| Compound | Space group | Case | Theory | Remark | Volume [Å³/atom] | measured |
|---|---|---|---|---|---|---|
| PbCl2-type SnCl2 | - | - | r²SCAN+rVV10 | - | 26.0 | volume = 26.49 Å³/atom (diffraction) |
| rhombohedral ordered SnS0.2Se0.4Te0.4 | R3m, No. 160 | - | PET-OMAD-S (machine-learned potential) | - | 27.5 | - |
| trigonal ScGe2BiSe5 | P3m1, No. 156 | - | rev-vdW-DF2 | - | 25.1 | - |
| trigonal TaW3CN3 | P3m1, No. 156 | - | DFT-PBEsol | - | 12.1 | - |
| Sr2ScRuO6 | Fm-3m | - | mBEEF | not the ground state | 12.9 | - |
| Ti3Ir2PtAl3 | P-62m | - | DFT-r2SCAN | - | 15.3 | - |
| tetragonal ordered In0.5Ga0.5BN2 | I-42m, No. 121 | -0.8% biaxial strain in the (110) plane | DFT-PBEsol | - | 9.0 | - |
| Li2InBiCl6 | R-3 | - | SevenNet-l3i5 (machine-learned potential) | - | 29.7 | - |